Simulation summary

Within r²SCAN+D4, Ga3AlO6 in R3 (+0.8% biaxial strain in the (0001) plane) is found to have a theoretical direct gap E$_{g}$,dir of 4.322 eV. Experimentally, Al0.5Ga1.5O3 (alloy, monoclinic beta, C2/m) has a band gap of 5.15 eV (film, XPS energy loss onset).
Within PBE+D3, pyrochlore Cd$_{2}$Sb$_{2}$O$_{7}$ is found to have a theoretical direct gap E$_{g}$,dir of 0.577 eV.
Within HSE06@PBE, ordered In$_{0.5}$Ga$_{0.5}$P in #8 (external pressure of 0.5 GPa) is found to have a theoretical direct gap E$_{g}$,dir of 1.929 eV. Measurements on In0.5Ga0.5P (alloy, F-43m) at ambient pressure find a band gap of 1.9 eV (298 K, direct, random alloy (disordered Ga/In)).
ordered Mg$_{0.25}$Zn$_{0.5}$Hg$_{0.25}$Se in #25 was studied in WC, where its theoretical direct gap E$_{g}$,dir equals 0.567 eV.
Within DFT (r2SCAN), ordered PbHf$_{0.5}$Ti$_{0.5}$O$_{3}$ in #123 is found to have a theoretical direct gap E$_{g}$,dir of 1.974 eV.
ordered Hf$_{0.25}$Zr$_{0.5}$Ti$_{0.25}$S$_{2}$ in #38 was studied in optB86b-vdW+U, where its theoretical direct gap E$_{g}$,dir equals 1.464 eV.
willemite-II Si$_{3}$N$_{4}$ in #220 was studied in hybrid DFT (HSE06), where its theoretical direct gap E$_{g}$,dir equals 5.665 eV. Experiment gives Si3N4 (cubic spinel, Fd-3m) a band gap of 4.8 eV (powder, soft X-ray absorption and emission spectroscopy).
Within hybrid DFT (HSE06), tetragonal YOCl in P4/nmm (+2.25% shear strain between [001] and [100]) is found to have a theoretical direct gap E$_{g}$,dir of 6.535 eV.
Within HSE06@PBE, ordered Mg$_{0.5}$Zn$_{0.5}$S$_{0.5}$Se$_{0.5}$ in #156 ((0001) in-plane biaxial strain of +3%) is found to have a theoretical direct gap E$_{g}$,dir of 2.475 eV.
Within HSEsol, Y$_{2}$TaPO$_{8}$ in #8 is found to have a theoretical direct gap E$_{g}$,dir of 4.856 eV.
Within DFT-PBE, K$_{2}$Hg$_{3}$Ge$_{2}$S$_{8}$ in #5 (-1.5% strain applied along the [100] axis) is found to have a theoretical direct gap E$_{g}$,dir of 2.099 eV.
Ge$_{7}$Si$_{5}$ in #8 (ε$_{biax}$ = -3.6% in the (001) plane, all other strains zero) was studied in DFT-PBEsol (remark: doubtful: the gap is so narrow that the bands may be crossed or inverted), where its theoretical direct gap E$_{g}$,dir equals 0.528 eV.
Sn$_{5}$Si$_{7}$ in #156 was studied in hybrid DFT (HSE06) (remark: doubtful: the k-points may have missed a band edge, or a crossing of bands), where its theoretical direct gap E$_{g}$,dir equals 0.342 eV.
KScHf$_{2}$O$_{6}$ in #38 (external pressure of 15 GPa) was studied in DFT-PBE, where its theoretical direct gap E$_{g}$,dir equals 3.767 eV.
Within DFT-PBE, a 2D sheet of CaCdCl$_{4}$ is found to have a theoretical direct gap E$_{g}$,dir of 4.094 eV.
Ag$_{2}$S in #63 (-1.5% strain applied along the [100] axis) was studied in DFT-PBE, where its theoretical direct gap E$_{g}$,dir equals 1.206 eV. Experimentally, unstrained Ag2S (P21/c) has a band gap of 1.03 eV.
AgI in F-43m (-1.5% biaxial strain in the (001) plane) was studied in hybrid DFT (HSE06), where its theoretical direct gap E$_{g}$,dir equals 2.485 eV. In the lab, unstrained AgI (zincblende, F-43m) shows a band gap of 2.8 eV.
Within HSE06@PBE, ordered InGa$_{0.5}$Al$_{0.5}$O$_{3}$ in #187 is found to have a theoretical direct gap E$_{g}$,dir of 3.809 eV.
Within hybrid DFT (HSE06), LaScSi2O7 in C2 (-3% biaxial strain in the (001) plane) is found to have a theoretical direct gap E$_{g}$,dir of 6.881 eV.
Ca$_{2}$SrP$_{2}$O$_{8}$ in #166 was studied in DFT (r2SCAN), where its theoretical direct gap E$_{g}$,dir equals 6.130 eV.
Within HSE06@PBE, CdAl$_{2}$S$_{4}$ in #227 (in the ZnAl$_{2}$S$_{4}$ lattice) is found to have a theoretical direct gap E$_{g}$,dir of 3.538 eV. Experimentally, unstrained CdAl2S4 (tetragonal, I-4) has a band gap of 4.2 eV (approximate).
Within r²SCAN0, BiBr in #12 (in the BiI lattice) is found to have a theoretical direct gap E$_{g}$,dir of 1.908 eV.
ordered MgSn$_{0.5}$Si$_{0.5}$O$_{3}$ in #146 (in the Mg$_{2}$GeSiO$_{6}$ lattice) was studied in DFT (LDA), where its theoretical direct gap E$_{g}$,dir equals 4.100 eV.
Within DFT-PBEsol, Hf$_{2}$SiN$_{4}$ in #122 is found to have a theoretical direct gap E$_{g}$,dir of 1.595 eV.
delafossite AgAlO2 in R-3m was studied in HSE06@PBE, where its theoretical direct gap E$_{g}$,dir equals 4.164 eV.
HfSnO4 in Cmmm (+1.2% uniaxial strain along [100]) was studied in HSE06@PBE, where its theoretical direct gap E$_{g}$,dir equals 4.094 eV.
ordered Ga$_{0.75}$Al$_{0.25}$P$_{0.75}$As$_{0.25}$ in #8 was studied in DFT-PBEsol, where its theoretical direct gap E$_{g}$,dir equals 1.449 eV.
Within hybrid DFT (HSE06), wurtzite GaN in P63mc is found to have a theoretical direct gap E$_{g}$,dir of 2.942 eV. When GaN (P63mc) is measured, the band gap is 3.42 eV (wurtzite, 300 K).
Within PBE0@PBE, GeSiN$_{2}$O in #9 (ε$_{biax}$ = +3% in the (001) plane, all other strains zero) is found to have a theoretical direct gap E$_{g}$,dir of 5.327 eV.
In$_{2}$S$_{3}$ in #166 ((0001) in-plane biaxial strain of -1.5%) was studied in DFT (LDA), where its theoretical direct gap E$_{g}$,dir equals 0.732 eV. Experiment gives unstrained In2S3 (β, I41/amd) a smallest direct gap of 2.03 eV (300 K, optical).
ordered In$_{0.5}$Ga$_{0.25}$Al$_{0.25}$N in #82 was studied in HSE06@PBE, where its theoretical direct gap E$_{g}$,dir equals 2.035 eV.
Al2GaN3 in P3m1 was studied in DFT-PBEsol, where its theoretical direct gap E$_{g}$,dir equals 3.064 eV. Experiment gives Al2GaN3 (alloy, P63mc) a band gap of 4.87 eV (film, optical transmittance and reflectance).